When Cu7 Si1 (space group Fm-3m, #225) is calculated with GFN1-xTB (tight binding) (remark: without LO-TO splitting), the maximum zone-center phonon frequency (no LO-TO splitting) is 165 cm⁻¹.
We ran DFT-HSE06 on Cd2 Hg1 Se3 (space group Cc, #9) (under biaxial strain of -0.75% in the (001) plane) and found that its volume per atom is 29.0 A^3/atom.
We ran DFT-PBEsol on S1 Si1 Te1 (space group I2_12_12_1, #24) and found that its vL (polycrystal) is 3.312 km s⁻¹, its speed of sound (shear waves, polycrystal) is 1.983 km s⁻¹ and its Debye temperature (elastic) is 216.9 K.
We ran DFT-HSE06 on Al2 Mg1 Se4 (space group P-42m, #111) and found that its calculated energy band gap is 3.07 eV.
When 3R-ScCuO2 (ε = -2.4% along [1-100], all other strain components zero) is calculated with r2SCAN+D3(BJ)-ATM, the calculated energy band gap is 2.36 eV. In the lab, unstrained ScCuO2 (3-layer polytype, R-3m) shows an optical gap of 3.88 eV (powder, UV-vis absorption spectra).
We ran LDA (VWN) on In2 Pd2 Sn1 (space group P-3m1, #164) and found that its calculated energy band gap is 0.00 eV.
When Au4 Sb1 Sn1 (space group P4/mmm, #123) is calculated with DFT-HSE06, the N(E) within ~0.2 eV of EF is 0.262 states/eV per atom.
When Al2 Bi2 Ga1 P1 (space group Imm2, #44) is calculated with PET-MAD-S 1.6 (machine-learned potential), the enthalpy of formation is -0.14 eV atom⁻¹.